At the PET-OMAD-S (machine-learned potential) level, Hf2Ti2CN3 (space group R3m, #160) shows a modulus of rigidity (Hill average) of 163.7 GPa, a Hill Young's modulus EH of 403.7 GPa, a C11 of 461.9 GPa, a C12 of 136.9 GPa, a C13 of 160.5 GPa and a C33 of 425.4 GPa.
At the PET-OMAD-S (machine-learned potential) level, W3Mo5N8 (space group P-3m1) shows a modulus of rigidity (Hill average) of 195.1 GPa, a Hill Young's modulus EH of 494.7 GPa, a C11 of 564.9 GPa, a C12 of 224.6 GPa, a C13 of 237.8 GPa and a C33 of 678.4 GPa.
At the SevenNet-0 (machine-learned potential) level, HgSbO2 (space group R-3m, #166) (remark: doubtful: it relaxed to a cell whose proportions differ from the given one's by over 8%) shows a modulus of rigidity (Hill average) of 8.92 GPa, a Hill Young's modulus EH of 22.52 GPa, a C11 of 89.28 GPa, a C12 of 24.00 GPa, a C13 of 3.56 GPa and a C33 of 4.35 GPa.
According to PET-MAD-S 1.6 (machine-learned potential), W2BSi (space group P-6m2, #187) has a modulus of rigidity (Hill average) of 140.3 GPa, a Hill Young's modulus EH of 352.6 GPa, a C11 of 366.4 GPa, a C12 of 127.4 GPa, a C13 of 200.9 GPa and a C33 of 412.1 GPa.
When Ge (Fd-3m) is measured, the shear modulus is 53 GPa, the Young's modulus is 131.6 GPa (isotropic aggregate from single-crystal elastic constants), the C11 is 128.9 GPa (single crystal, 300 K), the C12 is 48.3 GPa (single crystal, 298 K), the C44 is 67 GPa (diamond, single crystal) and the Poisson's ratio is 0.278 (diamond cubic, 125 to 375 K). At the PET-OMAD-S (machine-learned potential) level, Ge-I shows a modulus of rigidity (Hill average) of 39.38 GPa, a Hill Young's modulus EH of 98.08 GPa, a C11 of 102.0 GPa, a C12 of 45.32 GPa, a C44 of 49.06 GPa and a ν_VRH of 0.245.
At the GGA-PBE level, ordered Sn0.5Si0.5O2 (space group F-43m, #216) shows a modulus of rigidity (Hill average) of 21.74 GPa, a Hill Young's modulus EH of 60.97 GPa, a C11 of 118.8 GPa, a C12 of 96.70 GPa and a C44 of 34.14 GPa.
At the PET-OMat-S (machine-learned potential) level, Li2PdH4 (space group I4/mmm, #139) shows a modulus of rigidity (Hill average) of 16.66 GPa, a Hill Young's modulus EH of 42.58 GPa, a C11 of 91.53 GPa, a C12 of 4.49 GPa, a C13 of 6.20 GPa and a C33 of 71.80 GPa.
According to GGA-PBEsol, Pb2HfSnO6 (space group P4/mmm, #123) has a modulus of rigidity (Hill average) of 89.03 GPa, a Hill Young's modulus EH of 227.9 GPa, a C11 of 320.9 GPa, a C12 of 94.09 GPa and a C13 of 98.60 GPa.
According to MACE-MPA-0 (machine-learned potential), Mn2AlSb (space group P21) has a modulus of rigidity (Hill average) of 50.00 GPa and a Hill Young's modulus EH of 125.5 GPa.
According to PET-MAD-S 1.6 (machine-learned potential), ScInAl4N6 (space group Cm, #8) has a modulus of rigidity (Hill average) of 96.04 GPa and a Hill Young's modulus EH of 244.7 GPa.
At the MACE-MPA-0 (machine-learned potential) level, Li6O2ClBr (space group P4/mmm, #123) shows a modulus of rigidity (Hill average) of 39.82 GPa, a Hill Young's modulus EH of 96.99 GPa, a C11 of 99.30 GPa, a C12 of 37.42 GPa, a C13 of 36.25 GPa and a C33 of 97.62 GPa.
At the GGA-PBEsol level, MgGeN2 (space group P3m1, #156) shows a modulus of rigidity (Hill average) of 71.84 GPa, a Hill Young's modulus EH of 183.9 GPa, a C11 of 251.4 GPa, a C12 of 97.85 GPa and a C13 of 68.17 GPa.
As measured, Mg2Sn (Fm-3m) has a shear modulus of 34.2 GPa (Voigt average from measured stiffnesses), a C11 of 82 GPa, a C12 of 20.8 GPa (300 K) and a C44 of 36.6 GPa. At the GGA-PBEsol level, cubic Mg2Sn shows a modulus of rigidity (Hill average) of 28.09 GPa, a Hill Young's modulus EH of 69.63 GPa, a C11 of 76.74 GPa, a C12 of 28.43 GPa, a C44 of 31.07 GPa and a ν_VRH of 0.239.
According to PET-OMat-S (machine-learned potential), TiNbMo2 (space group Imm2) has a modulus of rigidity (Hill average) of 49.57 GPa, a Hill Young's modulus EH of 136.6 GPa, a ν_VRH of 0.378, an isotropic aggregate VP of 5.494 km/s, a transverse sound velocity vt of the polycrystalline aggregate of 2.433 km/s and a θD from elastic constants of 321.2 K.
According to PET-OMAD-S (machine-learned potential), TaSiC2 (space group P3m1, #156) has a modulus of rigidity (Hill average) of 89.61 GPa, a Hill Young's modulus EH of 234.5 GPa, a C11 of 357.4 GPa, a C12 of 111.9 GPa, a C13 of 130.6 GPa and a C33 of 373.8 GPa.
As measured, SiC (phase not stated) has a Young's modulus of 470 GPa (whisker). As measured, SiC (α, P63mc) has a shear modulus of 191 GPa (ceramic, extrapolated to zero porosity). At the PET-OMAD-S (machine-learned potential) level, SiC (space group P63/mmc) shows a modulus of rigidity (Hill average) of 143.4 GPa, a Hill Young's modulus EH of 345.3 GPa, a C11 of 439.6 GPa, a C12 of 104.5 GPa, a C13 of 20.72 GPa and a C33 of 580.7 GPa.
According to PET-OMAD-S (machine-learned potential), Mo2Pd3 (space group Cmcm, #63) has a modulus of rigidity (Hill average) of 92.01 GPa, a Hill Young's modulus EH of 244.7 GPa, a highest zone-center phonon frequency of the computed cell of 225.1 cm⁻¹, a ν_VRH of 0.329, an isotropic aggregate VP of 5.589 km/s and a transverse sound velocity vt of the polycrystalline aggregate of 2.819 km/s.
At the MACE-MPA-0 (machine-learned potential) level, Li3Mg (space group Fm-3m, #225) shows a modulus of rigidity (Hill average) of 11.81 GPa, a Hill Young's modulus EH of 29.84 GPa, a C11 of 27.80 GPa, a C12 of 17.69 GPa, a C44 of 20.58 GPa and a ν_VRH of 0.264.
At the PET-MAD-S 1.6 (machine-learned potential) level, Cd5HgS3Te3 (space group P3m1, #156) shows a modulus of rigidity (Hill average) of 12.06 GPa, a Hill Young's modulus EH of 33.23 GPa, a C11 of 64.56 GPa, a C12 of 36.28 GPa, a C13 of 32.07 GPa and a C33 of 75.91 GPa.
At the MACE-MPA-0 (machine-learned potential) level, Mn2CoNi (space group P4/mmm, #123) shows a modulus of rigidity (Hill average) of 82.81 GPa, a Hill Young's modulus EH of 212.1 GPa, a C11 of 215.6 GPa, a C12 of 143.0 GPa, a C13 of 125.9 GPa and a C33 of 231.2 GPa.
At the MACE-MPA-0 (machine-learned potential) level, W4FeNiB4 (space group C2/m) shows a modulus of rigidity (Hill average) of 191.8 GPa, a Hill Young's modulus EH of 490.3 GPa, a ν_VRH of 0.278, an isotropic aggregate VP of 6.627 km/s, a transverse sound velocity vt of the polycrystalline aggregate of 3.673 km/s and a θD from elastic constants of 557.5 K.
According to MACE-MPA-0 (machine-learned potential), CuMnP (space group P-62m, #189) (remark: doubtful: it relaxed to a cell whose proportions differ from the given one's by over 8%) has a modulus of rigidity (Hill average) of 41.24 GPa, a Hill Young's modulus EH of 101.7 GPa, a C11 of 114.7 GPa, a C12 of 33.80 GPa, a C13 of 38.63 GPa and a C33 of 122.2 GPa.
At the MACE-MPA-0 (machine-learned potential) level, Th2InH4 (space group I4/mcm, #140) shows a modulus of rigidity (Hill average) of 55.89 GPa, a Hill Young's modulus EH of 141.4 GPa, a C11 of 162.1 GPa, a C12 of 62.68 GPa, a C13 of 64.81 GPa and a C33 of 198.8 GPa.
At the PET-OMat-S (machine-learned potential) level, InAl2SbAs2 (space group Imm2, #44) shows a modulus of rigidity (Hill average) of 28.34 GPa, a Hill Young's modulus EH of 72.43 GPa, a ν_VRH of 0.278, a HV (empirical estimate) of 4.280 GPa, an isotropic aggregate VP of 4.559 km/s and a transverse sound velocity vt of the polycrystalline aggregate of 2.529 km/s.
According to MACE-MPA-0+D3(BJ) (machine-learned potential), In8P3As5 (space group P2) has a modulus of rigidity (Hill average) of 23.53 GPa, a Hill Young's modulus EH of 62.88 GPa, a ν_VRH of 0.336, a HV (empirical estimate) of 3.553 GPa, an isotropic aggregate VP of 4.272 km/s and a transverse sound velocity vt of the polycrystalline aggregate of 2.123 km/s.
According to PET-OMAD-S (machine-learned potential), B2 ScAl (space group Pm-3m, #221) (cell parameters taken from ScPt) has a modulus of rigidity (Hill average) of 55.61 GPa, a Hill Young's modulus EH of 140.9 GPa, a C11 of 124.8 GPa, a C12 of 88.67 GPa, a C44 of 112.7 GPa and a ν_VRH of 0.267.
In experiments on HfO2 (P21/c), the shear modulus is 109.2 GPa (powder, sonic resonance at room temperature) and the Debye temperature is 484 K (polycrystal, from elastic constants, from sonic-resonance elastic moduli). In experiments on HfO2 (phase not stated), the Young's modulus is 220 GPa and the Poisson's ratio is 0.25 (bulk value). According to SevenNet-l3i5+D3(BJ) (machine-learned potential), HfO2 (space group Pca21, #29) has a modulus of rigidity (Hill average) of 108.5 GPa, a Hill Young's modulus EH of 279.1 GPa, a ν_VRH of 0.286, an isotropic aggregate VP of 5.871 km/s, a transverse sound velocity vt of the polycrystalline aggregate of 3.214 km/s and a θD from elastic constants of 478.4 K.
According to GGA-PBEsol, zinc-blende SiGe (space group F-43m) has a modulus of rigidity (Hill average) of 57.17 GPa, a Hill Young's modulus EH of 138.8 GPa, a C11 of 137.8 GPa, a C12 of 52.42 GPa and a C44 of 69.50 GPa.
At the PET-OMAD-S (machine-learned potential) level, BaMgTe4 (space group P21/c, #14) shows a modulus of rigidity (Hill average) of 9.96 GPa and a Hill Young's modulus EH of 27.02 GPa.
According to SevenNet-l3i5+D3(BJ) (machine-learned potential), NaBiTi2O6 (space group P4mm, #99) has a modulus of rigidity (Hill average) of 35.19 GPa, a Hill Young's modulus EH of 91.16 GPa, a C11 of 227.4 GPa, a C12 of 60.10 GPa, a C13 of 68.99 GPa and a C33 of 52.65 GPa.
According to SevenNet-0 (machine-learned potential), Ba2AlTaO6 (space group P4/mmm) has a modulus of rigidity (Hill average) of 96.47 GPa, a Hill Young's modulus EH of 238.0 GPa, a ν_VRH of 0.234, an isotropic aggregate VP of 6.182 km/s, a transverse sound velocity vt of the polycrystalline aggregate of 3.644 km/s and a θD from elastic constants of 508.4 K.
At the PET-OMAD-S (machine-learned potential) level, Cd7SeTe6 (space group R-3m, #166) shows a modulus of rigidity (Hill average) of 21.82 GPa, a Hill Young's modulus EH of 57.68 GPa, a C11 of 81.66 GPa, a C12 of 37.63 GPa, a C13 of 43.74 GPa and a C33 of 72.66 GPa.